Calculated properties

Q: What does DFT-PBE give for Sc3BN4 (space group #38)?
A: The V/N is 11.3 Å³/atom.

Task: estimate the rigid-ion Morse (force field) result for SnGe2O6 (space group #15) (+1% (001) biaxial strain).
Answer: V/N 13.9 Å³/atom

Task: estimate the rev-vdW-DF2 result for SnZnS2 (space group Pm) (-4.5% biaxial strain in the (010) plane).
Answer: V/N 23.1 Å³/atom

Q: What does PET-OMat-S (machine-learned potential) give for Sr3Ni2O5 (space group #71)?
A: The V/N is 14.2 Å³/atom.

Q: What does DFT-PBE give for MgCd2Se3 (space group #186)?
A: The V/N is 28.9 Å³/atom.

Q: What does SCAN give for VMn (space group Pm-3m)?
A: The V/N is 11.7 Å³/atom.
When it is measured, the volume is 12.19 Å³/atom (diffraction).

Task: estimate the PET-OMAD-S (machine-learned potential) result for Hf2HgN2 (space group #99).
Answer: V/N 18.5 Å³/atom

Q: What does DFT (LDA) give for CuAlSiSe4 (space group #82) (+1.5% (001) biaxial strain)?
A: The V/N is 22.3 Å³/atom.

Q: What does PET-MAD-S 1.6 (machine-learned potential) give for rock-salt TiN (space group Fm-3m) (+0.8% uniaxial strain along [001])?
A: The V/N is 9.6 Å³/atom.
Experimentally, unstrained TiN (Fm-3m) has a volume of 9.51 Å³/atom (diffraction).

Q: What does SevenNet-0 (machine-learned potential) give for VTaGe2Si2 (space group #5)?
A: The V/N is 14.9 Å³/atom.

Task: estimate the DFT-PBEsol result for Mg3SnZr2O9 (space group #65) (under 12 GPa).
Answer: V/N 12.2 Å³/atom

Task: estimate the DFT-PBE result for InS (indium(II) sulfide) (space group #140) (+1.5% uniaxial deformation along [001]).
Answer: V/N 26.5 Å³/atom
When unstrained InS (Pnnm) is measured, the volume is 23.29 Å³/atom (diffraction).

Task: estimate the revPBE+D3(BJ) result for CaTl2Si2 (space group #99) (+0.5% (110) biaxial strain).
Answer: V/N 28.8 Å³/atom

Task: estimate the AM05 result for Li2ZnGe (space group #216).
Answer: V/N 14.1 Å³/atom
In the lab, Li2ZnGe (F-43m) shows a volume of 14.28 Å³/atom (diffraction).

Task: estimate the rev-vdW-DF2 result for MoReSe4 (space group #187).
Answer: V/N 20.2 Å³/atom

Q: What does DFT-PBE give for PdAu7 (space group #225)?
A: The V/N is 17.6 Å³/atom.

Q: What does GFN1-xTB (tight binding) give for ordered Sn0.4Ge0.6 (space group #166) (-0.8% (0001) biaxial strain)?
A: The V/N is 27.3 Å³/atom.

Task: estimate the DFT-PBEsol result for AlInGa4As6 (space group Cm) (+3.6% biaxial strain in the (001) plane).
Answer: V/N 24.8 Å³/atom

Task: estimate the DFT-PBE result for rock-salt zinc(II) oxide (+0.5% (001) biaxial strain).
Answer: V/N 10.1 Å³/atom
In experiments on unstrained ZnO (P63mc), the volume is 11.90 Å³/atom (298 K, diffraction).

Task: estimate the PET-OMAD-S (machine-learned potential) result for B1 aluminium phosphide.
Answer: V/N 15.9 Å³/atom

Q: What does SevenNet-0 (machine-learned potential) give for ordered Hf0.75Zr0.25N (space group #65) (+1% (001) biaxial strain)?
A: The V/N is 12.0 Å³/atom.

Task: estimate the DFT (LDA) result for SnGe3 (space group P3m1) (+0.8% biaxial strain in the (0001) plane).
Answer: V/N 24.9 Å³/atom

Task: estimate the DFT-PBE result for Ga2AlPAs2 (space group Imm2).
Answer: V/N 22.7 Å³/atom

Q: What does DFT-PBE give for Cs2LiGaI6 (space group P4/mmm)?
A: The V/N is 42.0 Å³/atom.